[DFT (PBE)] strontium plumbate (Cmcm): cell volume per atom = 15.0 A^3/atom; vs experimental value: SrPbO3 (Pnma): volume 14.54 Å³/atom (diffraction)
[DFT-LDA] indium arsenide, slab cut parallel to the (110) plane, thickness of about 11 Å, with substitution of the outermost As by Sb: electron affinity (EA) = 4.37 eV